At the r2SCAN meta-GGA level, fluorite-type nickel disilicide (+3% uniaxial strain along [001], other dimensions held) shows a mean NN distance of 2.354 Å, a distance from silicon to the closest atom in its first coordination shell of 2.354 Å and a longest Si–X distance (X = first-shell neighbor) of 2.354 Å.

According to HSE06@PBE, ZrO2 (P42/nmc) (-1.5% biaxial strain in the (100) plane) has a calculated minimum direct energy gap of 6.085 eV. As measured, ZrO2 (tetragonal, P42/nmc) has a smallest direct gap of 5.87 eV (film, nanostructure, 5 nm layers in Al2O3 nanolaminate, Al2O3 absorption subtracted, optical transmission and reflection).

According to GGA-PBEsol, In2Ga3AlN6 (Cm) (+1.5% biaxial strain in the (100) plane, other dimensions held) has an electron effective mass of 0.09 m₀.

According to GGA-PBEsol, Li2MnN2 (P-3m1) (+1.5% uniaxial strain along [1-100]) has a volume per atom of 8.2 Å^3/atom.

According to GGA-PBEsol, a two-dimensional (2D) nanosheet of titanium dibromide (remark: doubtful: the gap is so narrow that the bands may be inverted) has an electron effective mass of 0.89 m₀.

At the GGA-PBEsol level, ordered Hf0.75Zr0.25Mo2 (R3m) (-1.6% biaxial strain in the (0001) plane) shows an electronic density of states near the Fermi level (within about 0.4 eV) of 0.596 states/eV per atom, an energy difference ΔE with respect to the unstrained lattice of 8.891 meV atom⁻¹ and an average in-plane stress (σxx + σyy)/2 (tensile > 0) of -5.109 GPa.

At the GLLB-SC level, ordered Ge0.25Si0.75O2 (P3) (at 1.5 GPa) shows a harmonic mean of the directional hole effective masses of 2.534 m₀.

At the PBE+U level, the niobium vanadium oxide NbVO5 (Pmn21) shows an electron effective mass of 1.52 m₀.

At the PBE0@PBE level, AlTaO4 (I-4m2) (-2% biaxial strain in the (001) plane) shows a calculated minimum direct energy gap of 4.961 eV.

At the GFN1-xTB (tight binding) level, IrCo2NiSi8 (P4/mmm) (at 4 GPa) shows a volume per atom of 14.3 Å^3/atom.

According to DFT-LDA, a sheet of NbSe2 (remark: without LO-TO splitting) has a highest Γ-point phonon frequency of 298 cm⁻¹.

According to GGA-PBEsol, Al1 As1 In1 P1 (Pmm2) (+5.4% shear strain between [100] and [010]) has a mean NN distance of 2.485 Å, a distance from phosphorus to the closest atom in its first coordination shell of 2.401 Å and a longest P–X distance (X = first-shell neighbor) of 2.540 Å.

At the DFT-LDA level, Sc4AlGaN6 (C2) (remark: doubtful: it includes the strain energy of another functional's geometry) shows a ΔEf of -1.85 eV per atom.

According to revTPSS, protactinium nitride (Fm-3m) has a volume per atom of 15.0 Å^3/atom.

According to GGA-PBEsol, Li1 S8 Sb3 (P21/c) (at 3 GPa) has a harmonic mean of the directional hole effective masses of 0.386 m₀.

At the GGA-PBEsol level, Cd3ZnSSe3 (Cm) (+3% biaxial strain in the (001) plane) shows a lattice constant a of 15.98 Å, a lattice parameter b of 4.275 Å, a lattice constant c of 7.111 Å, a crystallographic density Dx of 5.281 g cm⁻³, a mean NN distance of 2.529 Å and a distance from zinc to the closest atom in its first coordination shell of 2.465 Å.

According to MACE-MPA-0 (machine-learned potential), La4Se3S2O2 (Amm2) has a minimum optical phonon frequency ω_min at the Γ point (imaginary modes negative) of -115.4 cm⁻¹.

According to GGA-PBE, rutile vanadium dioxide (P42/mnm) has a volume per atom of 10.0 Å^3/atom. As measured, VO2 (P42/mnm) has a volume of 9.77 Å³/atom (diffraction).

According to PET-MAD-S 1.6 (machine-learned potential), β-Si3N4 (P63/m) (at 4 GPa, started as P63) has an enthalpy relative to the I-43d phase of -72.75 meV atom⁻¹.

At the GGA-PBEsol level, Al6 N5 P1 (P3m1) (on the lattice of Ga6N5P) shows a calculated band-gap energy of 0.00 eV.

According to DFT-LDA, MoReS4 (P-6m2) (remark: doubtful: it includes the strain energy of another functional's geometry) has a ΔEf of -0.78 eV per atom.

According to GGA-PBEsol, the indium gallium phosphide In2GaP3 (Imm2) has a minimum optical phonon frequency ω_min at the Γ point (imaginary modes negative) of 67.26 cm⁻¹.

At the r2SCAN+rVV10 level, chromium nitride (I4/mmm) (-1% uniaxial strain along [001]) (remark: doubtful) shows an electronic density of states near the Fermi level (within about 0.4 eV) of 0.138 states/eV per atom.

At the PBE+U level, F6 Mg2 Mn2 O1 (Fd-3m) shows a lattice constant a of 10.11 Å.

At the GGA-PBEsol level, intermetallic TiCoPtAl (Pmmm) shows an electronic density of states near the Fermi level (within about 0.2 eV) of 0.750 states/eV per atom, an average vF of 3.105 10⁵ m/s, a degree of spin polarisation around EF of 30.63 % and a largest atomic spin magnetic moment of 0.722 μ_B.

According to GGA-PBEsol, vanadium disulfide (Pa-3) (+2% biaxial strain in the (001) plane) has a volume per atom of 16.4 Å^3/atom.

According to r2SCAN meta-GGA, the lithium cobalt manganese fluoride Li2CoMnF7 (C2/m) has a total magnetic moment per atom of 0.27 μB per atom.

According to GGA-PBE, anti-Ruddlesden-Popper Sr4Sb2O has a harmonic mean of the directional hole effective masses of 0.268 m₀.

According to rSCAN, C1 Ge1 Sn2 (P3m1) has an electronic density of states near the Fermi level (within about 0.2 eV) of 0.209 states/eV per atom and an average vF of 4.395 10⁵ m/s.

At the GGA-PBEsol level, barium aluminum tantalate (P4/mmm) (on the lattice of Ba2FeTaO6) shows a mean NN distance of 2.140 Å and a mean distance between the aluminum site and the 6 closest atoms of 2.041 Å.

At the r2SCAN+D3(BJ) level, zinc-blende indium arsenide shows a calculated minimum direct energy gap of 0.160 eV. In experiments on InAs (F-43m), the band gap is 0.35 eV (bulk).

At the GGA-PBEsol level, Hf2Ti3N5 (R-3m) (+2.4% uniaxial strain along [0001], other dimensions held) shows an electronic density of states near the Fermi level (within about 0.2 eV) of 0.388 states/eV per atom, an energy difference ΔE with respect to the unstrained lattice of 8.491 meV atom⁻¹ and a σ (uniaxial, tension positive) of 11.14 GPa.